Simulation summary

At the GW (G0W0 from PBE) level, antifluorite Li$_{2}$O (at 4 gigapascals) shows a theoretical E$_{g}$ of 7.53 eV. As measured, Li2O (Fm-3m) at ambient pressure has a band gap of 8.0 eV (single crystal). According to GW (G0W0 from PBE), MgAgAs-type HfNiSn has a theoretical E$_{g}$ of 0.98 eV. In experiments on HfNiSn (F-43m), the band gap is 0.49 eV (roughly, above 200 K, from the activation of conduction, on a single crystal). According to PBE, Ni3CdN [Pm-3m] has a theoretical E$_{g}$ of 0.00 eV. According to PBE, rock-salt BaSe [Fm-3m] (-2% biaxial strain in the (001) plane) has a theoretical E$_{g}$ of 2.06 eV. When unstrained BaSe (Fm-3m) is measured, the band gap is 3.7 eV. According to LDA, wulfenite (PbMoO4) [I41/a] has a theoretical E$_{g}$ of 2.40 eV. According to HSE06@PBE, CaMgS$_{2}$ [No. 123] has a theoretical E$_{g}$ of 3.25 eV. According to LDA, CaMg2As2 [P-3m1] has a theoretical E$_{g}$ of 1.34 eV. At the LDA level, HfZr2N3 [I4/mmm] shows a theoretical E$_{g}$ of 0.00 eV. According to PBE, CuAu-type In$_{0.5}$Ga$_{0.5}$P has a theoretical E$_{g}$ of 0.96 eV. In the lab, In0.5Ga0.5P (alloy, F-43m) shows a band gap of 1.9 eV (295 K). At the GW (G0W0 from PBEsol) level, HfNiGe [No. 216] (-3.6% equibiaxial strain in (001)) shows a theoretical E$_{g}$ of 0.97 eV. According to GW (G0W0 from PBE), B1 SrSe (at 4 gigapascals) has a theoretical E$_{g}$ of 3.24 eV. Experimentally, SrSe (NaCl type, Fm-3m) at ambient pressure has an optical gap of 3.73 eV (300 K, absorption edge). At the HSE03 level, ordered Cd$_{0.5}$Zn$_{0.5}$S [No. 160] shows a theoretical E$_{g}$ of 2.30 eV.